DFT results

1. GeSbAs2 (Cm): r2SCAN volume 24.2 Å³ per atom
2. MgSiO3 post-perovskite: PBEsol+D3(BJ) volume 8.1 Å³ per atom; vs expt.: MgSiO3 (Pbca): volume = 10.40 Å³/atom (diffraction)
3. Cs2ScCl5 (P4/mmm): HSE06+BSE E_b^exc of the direct-exciton ground state 1.840 eV, lowest bright exciton energy 3.531 eV, n at 589 nm including e–h interaction 1.790
4. LaGaSe2 (Pmn21): r2SCAN volume 25.1 Å³ per atom
5. TaHfV2N4 (Pmm2), in the TaNbV2N4 lattice: r2SCAN bulk resistivity at room temperature 45.1 micro-ohm cm
6. Cd3S2Se (R3m): PET-OMat-S (machine-learned potential) volume 27.4 Å³ per atom
7. Mo3Cu2Al3 (P3m1): EAM (force field) elastic stiffness coefficient c11 115.7 GPa, elastic stiffness coefficient c12 86.20 GPa, elastic stiffness coefficient c13 52.45 GPa, elastic stiffness coefficient c33 158.9 GPa, elastic stiffness coefficient c44 -17.42 GPa
8. AuSn2 (Fm-3m): PET-OMat-S (machine-learned potential) (remark: without LO-TO splitting) top zone-centre optical mode 94 cm⁻¹